First-principles data

Task: estimate the DFT-HSE06 result for pentasilver orthoperiodate (Ag5IO6) (R-3c).
Answer: computed Eg^dir 1.21 eV
As measured, it has a band gap of 1.4 eV (optical).

Q: What does r2SCAN+D3 give for diiridium trisulfide (Ir2S3) (Pbcn)?
A: The E_f is -0.53 eV per atom.
Experimentally, it has a formation enthalpy of -234 kJ/mol.

Q: What does HSE06+D3 give for rock-salt rubidium fluoride?
A: The E_f is -2.87 eV per atom.
Experiment gives it a formation enthalpy of -557.7 kJ/mol (298 K).

Task: estimate the PBE0 result for rhombohedral BiFeO3 (R3c).
Answer: unit-cell parameter a 5.578 Å and lattice constant c 13.974 Å
When BiFeO3 (R3c) is measured, a = 5.572, c = 13.853 Å (295 K, X-ray powder diffraction).

Q: What does HISS give for orthorhombic silicon(IV) selenide (based on the r²SCAN-rVV10 crystal structure)?
A: The computed Eg^dir is 3.25 eV.

Task: estimate the r2SCAN-L result for marcasite FeTe2 (Pnnm).
Answer: E_f -0.14 eV per atom
In the lab, it shows a formation enthalpy of -17.2 kcal/mol, or -0.249 eV/atom (298 K).

Task: estimate the PBE+D3 result for LiMgVO4 (lithium magnesium vanadium oxide) (Cmcm).
Answer: low-frequency dielectric constant 9.2
Experiment gives it a static permittivity of 9.1 (microwave dielectric measurement).

Task: estimate the B3LYP result for Ca3WO6 (P21/c).
Answer: computed energy band gap 4.98 eV
Experiment gives it a band gap of 3.6 eV (powder, diffuse reflectance).